| Formula | Symmetry | Case | Theory | Remark | Result | observed |
|---|---|---|---|---|---|---|
| LiNbO3-type MgSiO3(11-20) surface | - | 9.7 Å thick layer | r2SCAN | - | conduction band minimum below the vacuum level 2.41 eV | - |
| NiAl3(010) surface | C2/m, monoclinic | 8.3 Å thick layer | PBEsol | - | mean nearest-neighbour distance 2.530 Å; film thickness measured between the outermost atomic centers 7.194 Å; minimum nearest-neighbour distance 2.399 Å | - |
| ordered CuAl0.5Ga0.5O2 | P-3m1, trigonal | neutral vacant Al site, periodic cell with 32 atoms | PBE | - | mean outward displacement of first-shell atoms from the defect site 0.167 Å; greatest distance moved by any host atom 0.171 Å | - |
| PbCO3 | - | (010) film, about 8 Å thick, with S for the outermost O | PBEsol | - | conduction band minimum below the vacuum level 3.42 eV | - |
| NbMo2S3Se3 | Cm, monoclinic | - | PET-OMat-S (machine-learned potential) | doubtful: it includes the strain energy of another functional's geometry | E_f -0.81 eV/atom | - |
| ScZnAlO4 | R3m, rhombohedral | In substitutional on Zn, -3% biaxial strain in the (0001) plane (indexed on the ordered cell), 1 in 4 | PBE | doubtful: it includes the strain energy of another functional's geometry | substitution energy 2.05 eV | - |
| Heusler MnCo2Sb | Fm-3m | (110) surface, 4.2 Å film | r2SCAN+rVV10 | - | computed electronic band gap 0.00 eV | - |
| InGaSSe | R3m | sheet, 3 layers | PBE+D3 | doubtful | ionization potential (IP) 4.89 eV | - |
| β-GaSe | - | - | HSE06 | - | computed min. direct gap 1.718 eV | smallest direct gap = 1.97 eV (powder, diffuse reflectance) |
| KLaTiO4 | P4/nmm | (100) surface, 9.5 Å film | PET-MAD-S 1.6 (machine-learned potential) | - | specific surface energy 0.92 J/m^2 | - |
| Pb2P2S7(001) surface | C2, monoclinic | 14.6 Å thick layer | PW91 | - | conduction band minimum below the vacuum level 4.00 eV | - |
| PdAu | R-3m, rhombohedral | neutral Pd-on-Au antisite, in-plane biaxial strain of -0.5%, (0001) orientation (pseudocubic {111}), 32-atom simulation cell | PBEsol | doubtful | density of states within about 0.4 eV of the Fermi energy 0.727 states/eV per atom | - |
| fluorite SrF2 | Fm-3m | neutral Sr vacancy, 24-atom cell, F-rich | LDA | - | E_f 2.22 eV | - |
| NbS2 | P42/mnm | (001) surface, 9.9 Å film | PBEsol | - | computed electronic band gap 0.00 eV | bulk NbS2 (P63/mmc): band gap = 0 eV (a metal, no gap) |
| Ba3ZrTi2O9 | Amm2 | neutral Ba vacancy (site 1 of 2), 30-atom cell | PBEsol | doubtful: the moment doesn't fit the electron count, so bands are partly filled on this k-mesh | net spin magnetic moment per cell 1.437 μB; maximum atom-resolved spin moment 0.135 μB | - |
| ferroelectric LiTaO3(11-20) surface | R3c, rhombohedral | 7.8 Å thick layer | PBE | - | computed min. direct gap 3.156 eV | bulk LiTaO3 (R3c): smallest direct gap = 4.9 eV (298 K) |